{"compound": "NaPb3", "space_group": "P4/mmm", "system": "-2.25% biaxial strain in the (110) plane", "method": "r²SCAN", "out-of-plane strain ε⊥ for the (110) orientation [%]": 3.111}
{"compound": "KS2V", "space_group": "R3m", "method": "PBE", "magnetic moment [Bohr magnetons per atom]": 0.50}
{"compound": "AsGaInSb", "space_group": "Pm", "method": "r²SCAN", "unit cell dimension a [Å]": 7.522, "b lattice parameter [Å]": 4.319, "length of lattice vector c [Å]": 7.528, "crystal density [g cm⁻³]": 5.504, "average nearest-neighbor distance [Å]": 2.580, "lattice angle β of the conventional cell [degrees]": 109.9}
{"compound": "Ba3O8SrTi2", "space_group": "Amm2", "method": "PBE", "remark": "doubtful", "average electron effective mass [mₑ]": 0.66}
{"compound": "ZnBi2O6", "space_group": "P42/mnm", "method": "SevenNet-l3i5 (machine-learned potential)", "volume [A^3/atom]": 13.5}
{"compound": "PbS2Ta", "space_group": "P6_3/mmc", "method": "PBEsol", "remark": "doubtful", "DOS within ~0.2 eV of EF [states/eV per atom]": 0.362}
{"compound": "YAlO3", "space_group": "R-3c", "system": "+2% biaxial strain in the (0001) plane", "method": "LDA", "volume [A^3/atom]": 10.0, "experiment": "unstrained YAlO3 (P63/mmc): volume 12.34 Å³/atom (diffraction)"}
{"compound": "C2Ge2PbSi3", "space_group": "P3m1", "system": "at 15 GPa", "method": "PET-OMat-S (machine-learned potential)", "volume [A^3/atom]": 14.5}
{"compound": "Al3Cu2Ni", "space_group": "P-3m1", "method": "MACE-MPA-0 (machine-learned potential)", "E_form [eV atom⁻¹]": -0.35}
{"compound": "CSi5Sn2", "space_group": "Cmm2", "system": "-3% uniaxial strain along [100]", "method": "WC", "volume [A^3/atom]": 20.3}
{"compound": "SnBi4Te7", "space_group": "P-3m1", "system": "+1.2% biaxial strain in the (0001) plane", "method": "HSE06@PBE", "remark": "doubtful: the step to a band edge, which was taken from another method's bands, may not hold here", "calculated direct band gap [eV]": 0.477}
{"compound": "L11 CuNi", "method": "PBEsol", "mean carrier speed at the Fermi energy [10⁵ m/s]": 3.609}
{"compound": "Cu3Te3Y", "space_group": "R-3", "method": "HSE06", "calculated direct band gap [eV]": 1.781, "experiment": "Cu3Te3Y (trigonal, P-3): band gap 0.72 eV (thermal gap from conductivity)"}
{"compound": "VNbO4", "space_group": "Cmmm", "system": "+1% biaxial strain in the (100) plane", "method": "AM05", "calculated band gap [eV]": 0.00}
{"compound": "ReS5Se3Ti3", "space_group": "P3m1", "system": "on the lattice of Mo3ReS5Se3", "method": "PBE+D3(BJ)", "average nearest-neighbor distance [Å]": 2.432, "mean distance d_avg of the 6 nearest atoms from the Ti site [Å]": 2.457}
{"compound": "Cr2F7O2Rb3", "space_group": "C2/c", "method": "PBE+U", "unit cell dimension a [Å]": 6.128, "b lattice parameter [Å]": 10.60, "length of lattice vector c [Å]": 14.92, "lattice angle β of the conventional cell [degrees]": 90.60}